## Ag2CuSn(010) surface (space group No. 11), 9.3-Å-thick slab
PBEsol+D3(BJ) results
density of states within about 0.2 eV of the Fermi level: 0.278 states/eV per atom

## Al2PAs (space group No. 160)
PBE results
mean electron mass: 0.33 electron masses

## NiRu(11-20) surface (space group No. 166), 5.2-Å-thick slab
MACE-MPA-0 (machine-learned potential) results
surface energy: 2.48 J/m²

## MgZnO2(010) surface (space group No. 26), 11.2-Å-thick slab
LDA results
ionization potential: 5.38 eV

## Pb3Si2C (space group No. 119), neutral Pb-on-Si antisite defect (PbSi), supercell size: 30 atoms, reference: pure elements
LDA results
defect formation energy: 0.32 eV

## epsilon-Au3In
PBEsol results
lattice constant a: 4.707 Å
lattice constant b: 5.911 Å
lattice constant c: 5.144 Å
density: 16.38 g/cm³
mean distance to the nearest neighbour: 2.905 Å
shortest distance between two atoms: 2.902 Å
measured: a = 4.746, b = 5.864, c = 5.168 Å (X-ray diffraction, on the paper's own axes)

## Ti6InAlC2 (space group No. 123), neutral Ti vacancy (VTi) (site 3 of 3), 30-atom supercell
PBEsol results
remark: doubtful: the average over energy may be far from the value at the Fermi level itself, and can even change the other way
density of states within about 0.4 eV of the Fermi level: 0.662 states/eV per atom

## Ir4SiGe3 (space group No. 146), neutral Ir-on-Ge antisite defect (IrGe), supercell size: 32 atoms, reference: pure elements
PET-MAD-S 1.6 (machine-learned potential) results
defect formation energy: 1.54 eV

## NiCu4(001) surface (space group No. 12), 16.3-Å-thick slab
PBE results
work function: 4.41 eV

## ε-GaTe
PBE+D3(BJ) results
lattice constant a: 4.081 Å
lattice constant c: 16.53 Å
density: 5.497 g/cm³
mean distance to the nearest neighbour: 2.563 Å
mean spacing of the layers: 8.263 Å
measured: GaTe (monoclinic, C2/m): density 5.44 g/cm³

## Cd5STe4 (space group No. 8), substitutional Bi on the Te site (BiTe) (site 1 of 4), site fraction 1/12
LDA results
remark: doubtful: it includes the strain energy of another functional's geometry
substitution energy: 1.77 eV

## 2H-WTe2, 2D slab, 2 ML
PBE results
mean electron mass: 0.46 electron masses

## WSSe (space group R3m), sheet, 3 layers
PBE+D3(BJ) results
mean distance to the nearest neighbour: 2.453 Å
height between the outermost atoms: 15.79 Å
mean spacing of the layers: 6.263 Å

## SnGeO4 (space group Cmmm), neutral O interstitial, 24-atom cell
PBE results
largest shift of a host atom: 0.709 Å

## ScAg2(001) surface (space group No. 139), 17.9-Å-thick slab
LDA results
remark: doubtful: it includes the strain energy of another functional's geometry
surface energy: 1.81 J/m²

## CoFe (space group No. 166)
PBEsol results
remark: doubtful
density of states within about 0.4 eV of the Fermi level: 0.654 states/eV per atom
spin polarisation near the Fermi level: -54.38 %

## MgSiO3(001) surface (space group No. 62), 4.8-Å-thick slab
rigid-ion Morse (force field) results
surface energy: 1.77 J/m²

## Mo3SSe5 (space group No. 8), 2D slab, 2 ML
optB88-vdW results
remark: doubtful
electron affinity: 3.82 eV

## hcp In(0001) surface, 7.9-Å-thick slab
LDA results
theoretical band gap: 0.00 eV
measured: bulk In (phase not stated): band gap 0 eV (a metal, no gap)

## AgP2BiSe6, neutral P vacancy (site 1 of 2) in a sheet, 30-atom cell, from the pure elements
PBE results
remark: doubtful
defect formation energy: 2.51 eV

## wurtzite AlN(10-10) surface, 8.1-Å-thick slab
PBE results
surface energy: 2.12 J/m²

## In2GaP2As (space group No. 156), substitutional Se on the As site (SeAs), site fraction 1/4
LAK results
remark: doubtful: it includes the strain energy of another functional's geometry
substitution energy: 0.51 eV

## GaAl4Sb5 (space group No. 44)
SevenNet-l3i5 (machine-learned potential) results
energy of formation: -0.17 eV per atom

## C49 ZrSi2(001) surface, 5.5-Å-thick slab
r2SCAN results
remark: doubtful: it includes the strain energy of another functional's geometry
surface energy: 1.70 J/m²

## ZnTe(110) surface (space group No. 216), 19.3-Å-thick slab
HSE06@PBE results
theoretical smallest direct gap: 2.452 eV
measured: bulk ZnTe (F-43m): band gap 2.26 eV (298 K)

## Hf3Zr2N5 (space group Immm)
rev-vdW-DF2 results
density of states within about 0.4 eV of the Fermi level: 0.298 states/eV per atom

## SrCu2Sb2 (space group P4/nmm), (100) surface, 4.5 Å film
PBEsol results
density of states within about 0.2 eV of the Fermi level: 0.438 states/eV per atom

## RhCoAl2 (space group P4/mmm)
WC results
density of states within about 0.4 eV of the Fermi level: 0.369 states/eV per atom
spin polarisation near the Fermi level: 12.41 %
largest spin moment on one atom: 0.262 μB

## PbSn4Se5(110) surface (space group No. 139), 12.0-Å-thick slab
PBE results
electron affinity: 3.59 eV

## HfZrTi2Si8 (space group No. 8), substitutional Ta on the Ti site (TaTi), site fraction 1/4
r2SCAN results
lattice constant a: 7.196 Å
lattice constant b: 7.227 Å
lattice constant c: 7.330 Å
mean distance from the doped site to its 10 nearest neighbours: 2.699 Å
change in volume per atom: 0.412 %

## Mg2AlIn (space group No. 10)
rev-vdW-DF2 results
elastic Debye temperature: 271.4 K

## W2MoN3 (space group No. 156)
PBEsol results
density of states within about 0.4 eV of the Fermi level: 0.682 states/eV per atom